DFT results

With PET-MAD-S 1.6+D3(BJ) (machine-learned potential), we obtain for rhombohedral Cd2SeTe (space group R3m, #160) (+2% biaxial strain in the (0001) plane) a V/N of 32 A^3/atom.
Calculations on Sr2NCl (space group R-3m) with PET-MAD-S 1.6 (machine-learned potential) yield a formation energy of -1.7 eV per atom.
Calculations on Cd4SSe3 (space group Pm) with GGA-PBE yield a calculated bandgap energy of 0.7 eV.
With SevenNet-0 (machine-learned potential), we obtain for Ag2InSn (space group P3m1) a formation energy of 0.0 eV per atom.
With PET-OMat-S (machine-learned potential), we obtain for tetragonal LaMnCu2 (space group P4/mmm, #123) (remark: not the ground state) an elastic stiffness constant C44 of 29.69 GPa and a Hill-averaged Poisson ratio of 0.347.
With GGA-PBEsol, we obtain for tetragonal Co8SiN (space group P-42m, #111) a density of states within about 0.2 eV of the Fermi energy of 1.036 states/eV per atom, a spin polarization P close to the Fermi level of -21.51 % and a largest local spin magnetic moment μ_spin of 1.229 μB.
As measured, K2SeBr6 (Fm-3m) has a volume of 30.91 Å³/atom (diffraction). Calculations on cubic potassium hexabromoselenate(IV) (space group Fm-3m, #225) with PET-OMAD-S (machine-learned potential) yield a V/N of 31 A^3/atom.
With GGA-PBE, we obtain for FeOsBi2I2 (space group P2/m) (+3% biaxial strain in the (100) plane) a density of states within about 0.2 eV of the Fermi energy of 0.762 states/eV per atom, a spin polarization P close to the Fermi level of -15.07 % and a largest local spin magnetic moment μ_spin of 1.978 μB.
Calculations on a two-dimensional crystal of molybdenum(IV) selenide with DFT-LDA yield an IP of 5.4 eV.
Experiment gives ZrSiO4 (zircon, I41/amd) a static permittivity of 12.5. Calculations on reidite (zirconium(IV) silicate) with GGA-PBEsol yield a static dielectric constant of 16.
Experiment gives unstrained CdTeMoO6 (tetragonal, P-421m) a band gap of 3.59 eV. Calculations on tetragonal CdTeMoO6 (space group P-42_1m, #113) (-1.5% biaxial strain in the (001) plane) with DFT-LDA yield a calculated minimum direct band gap of 3.016 eV.
With AM05, we obtain for antifluorite dilithium sulfide a wavenumber of the lowest-lying optical phonon at the Brillouin zone centre (negative if imaginary) of 323.7 cm⁻¹, an average ε_∞ of 3.871, a long-wavelength refractive index n_∞ averaged over polarisation directions of 1.967 and a n_e − n_o of 0.000.
Calculations on orthorhombic Pb7C (space group Amm2, #38) with GGA-PBEsol yield a V/N of 32 A^3/atom.
Calculations on monoclinic Nb2AsP (space group Cm, #8) with LAK yield a density of states within about 0.4 eV of the Fermi energy of 0.215 states/eV per atom.
With PBEsol+D3, we obtain for monoclinic InGaAlAs3 (space group Cm, #8) (-0.5% uniaxial strain along [001]) a calculated bandgap energy of 0.7 eV.
With GGA-PBEsol, we obtain for orthorhombic indium orthophosphate (space group Pnma, #62) (+2.4% uniaxial strain along [010]) an E_strained − E_unstrained of 2.583 meV per atom and a uniaxial normal stress (compression negative) of 3.059 GPa.
With r2SCAN+rVV10, we obtain for tetragonal CrCoAs (space group P4/nmm, #129) a calculated bandgap energy of 0.0 eV.
With GGA-PBE, we obtain for cubic CdMg (space group Pm-3m, #221) a density of states within about 0.2 eV of the Fermi energy of 0.350 states/eV per atom and a ⟨v_F⟩ of 13.05 10⁵ m/s.
With SevenNet-l3i5 (machine-learned potential), we obtain for tetragonal Sc2AlN3 (space group I4/mmm, #139) an elastic stiffness constant C44 of 157.2 GPa, a Hill-averaged Poisson ratio of 0.237, a longitudinal sound speed in the polycrystalline material of 9.810 km s⁻¹, an aggregate shear-wave velocity V_S of 5.758 km s⁻¹ and a Θ_D (elastic) of 863.5 K.
With PBE+SOC, we obtain for rhombohedral GaAlO3 (space group R32, #155) (-3.6% biaxial strain in the (10-10) plane) a V/N of 9 A^3/atom.
With PET-OMat-S (machine-learned potential), we obtain for monoclinic ZrTiN2 (space group C2/m, #12) (R-3m order) a V/N of 11 A^3/atom.
Calculations on BaCl2 (space group P-62m) (-1.5% uniaxial strain along [11-20], other dimensions held) with LAK yield a calculated minimum direct band gap of 5.170 eV.
With GFN1-xTB (tight binding), we obtain for a sheet of MoS2 (+1.6% uniaxial strain in its plane, at right angles to a shortest lattice vector, other dimensions held) an E_strained − E_unstrained of 2.051 meV per atom and a σ_2D (uniaxial, tensile positive) of 1.300 N/m.
With GGA-PBE, we obtain for tetragonal Co8NiB2Si4 (space group I-42m, #121) a magnetic moment of 0.1 μB per atom.
With r2SCAN meta-GGA, we obtain for monoclinic AlGaNAs (space group Cm, #8) (Cm order with 56% unlike pairs) a density of 4.738 g/cm^3, a mean nearest-neighbour (NN) spacing of 2.076 angstrom, an a of 12.31 angstrom, a b of 7.074 angstrom, a unit cell dimension c of 6.325 angstrom and a lattice angle β of the conventional cell of 109.1 deg.
With PET-OMat-S (machine-learned potential), we obtain for IrCo2NiAl4 (space group P4/mmm) a V/N of 12 A^3/atom.
With GGA-PBE, we obtain for rhombohedral CsPt2Se3 (space group R-3m, #166) (+1% biaxial strain in the (0001) plane, other dimensions held) an effective mass of electrons of 0.41 mₑ.
Calculations on monoclinic In3GaN4 (space group Pm, #6) (+2% biaxial strain in the (010) plane) with LAK yield a calculated bandgap energy of 0.5 eV.
Calculations on Mg2PI (space group R3m) with RPBE yield a calculated minimum direct band gap of 1.305 eV.
In experiments on PtFe3 (Pm-3m), the volume is 14.49 Å³/atom (diffraction). Calculations on monoclinic PtFe3 (space group P2/m, #10) with GGA-PBE yield a V/N of 13 A^3/atom.
Calculations on rhombohedral PtNi3Si4 (space group R3, #146) (at 6 GPa) with DFT-LDA yield a V/N of 12 A^3/atom.
Calculations on monoclinic TaNi3GeSi3 (space group Pm, #6) (+0.75% biaxial strain in the (001) plane) with revTPSS yield a V/N of 13 A^3/atom.